| formula | symmetry | system | theory | remark | highest phonon wavenumber at q = 0 (without LO–TO splitting) [cm⁻¹] | measured |
|---|---|---|---|---|---|---|
| InS | C2/m | -0.5% biaxial strain in the (001) plane | PBE+D3(BJ) | without LO-TO splitting | 292 | unstrained InS (Pnnm): highest zone-centre phonon 317.6 cm⁻¹ (single crystal, 300 K, Raman scattering) |
| rutile SnO2 | P42/mnm | +0.75% uniaxial strain along [100] | PW91 | without LO-TO splitting | 720 | unstrained SnO2 (P42/mnm): highest zone-centre phonon 781 cm⁻¹ (Raman) |
| LiLaTi2O6 | P4/mmm | - | SevenNet-l3i5 (machine-learned potential) | without LO-TO splitting | 772 | - |
| Sr2ZrNbO6 | P4/mmm | - | SevenNet-l3i5 (machine-learned potential) | without LO-TO splitting | 735 | - |
| NiSi | Pmmn | -4.5% uniaxial strain along [001], other dimensions held | r2SCAN meta-GGA | without LO-TO splitting | 511 | NiSi (Pnma): highest zone-centre phonon 398 cm⁻¹ (film, Raman scattering at room temperature) |
| MoNb | Pm-3m | - | DFT (PBEsol) | without LO-TO splitting | 258 | - |
| Al2BiLaO6 | Fm-3m | - | DFT (PBEsol) | without LO-TO splitting | 787 | - |
| AlAs | - | - | optB88-vdW | without LO-TO splitting | 346 | highest zone-centre phonon 363 cm⁻¹ (zinc blende, Raman) |